Simulation summary

Crystal & Symmetry & Case & Theory & Remark & Result & experimental value \\
\hline
ordered Mg$_{3}$Si$_{0.5}$Ge$_{1.5}$ & Amm2 & - & DFT (PBEsol) & - & mean atomic volume 19.6 Å3/atom & - \\
FeCoPd$_{4}$Si$_{10}$ & C2/m & - & hybrid DFT (HSE06) & doubtful: it includes the strain energy of another functional's geometry & formation energy from the elements -0.05 eV atom⁻¹ & - \\
Li2SnGeTe4 & Cm & - & DFT (r2SCAN) & doubtful: it relaxed to a cell whose proportions differ from the given one's by over 8% & calculated direct gap E$_{g}$,dir 1.118 eV & - \\
Ag$_{2}$Sb$_{2}$MnSe$_{6}$ & C2/m & same cell size and shape as Ag$_{2}$Sb$_{2}$MnS$_{6}$ & DFT (PBEsol) & - & magnetic moment 0.31 Bohr magnetons per atom & - \\
C$_{3}$S$_{8}$ & P$\bar{1}$ & at a pressure of 3 GPa & DFT-LDA & - & mean atomic volume 16.4 Å3/atom & C3S8 (P-1) at ambient pressure: volume = 20.98 Å³/atom (diffraction) \\
B19 VPt & Pmma & at a pressure of 5 GPa & DFT (PBEsol) & - & N(E) within ~0.2 eV of E$_{F}$ 0.953 states/eV per atom; mean magnitude of the group velocity on the Fermi surface 3.226 10⁵ m/s & - \\
Sc3InO6 & R3 & - & DFT (r2SCAN) & doubtful & directional harmonic mean hole mass ⟨1/m$_{h}$*⟩⁻¹ 2.368 m_0 & - \\
AuCuIn$_{2}$Bi$_{4}$ & P3m1 & - & DFT (PBEsol) & - & N(E) within ~0.2 eV of E$_{F}$ 0.488 states/eV per atom & - \\
C$_{2}$H$_{4}$N$_{4}$ & P2$_{1}$/c & - & CHGNet 0.3.0+D3(BJ) (machine-learned potential) & - & minimum optical phonon frequency ω$_{min}$ at the Γ point (imaginary modes negative) 21.14 cm^-1 & - \\
C$_{28}$H$_{32}$ZnO$_{9}$ & C2 & - & GW (G0W0 from r2SCAN) & - & calculated energy band gap 5.04 eV & - \\
FePt$_{3}$ & I4/mmm & under biaxial strain of -1.5% in the (001) plane & DFT (PBEsol) & - & strain component in the direction normal to (001) 1.838 % & - \\
AuSn$_{5}$Sb$_{4}$ & I4/mmm & - & PET-OMat-S (machine-learned potential) & - & mean atomic volume 28.5 Å3/atom & - \\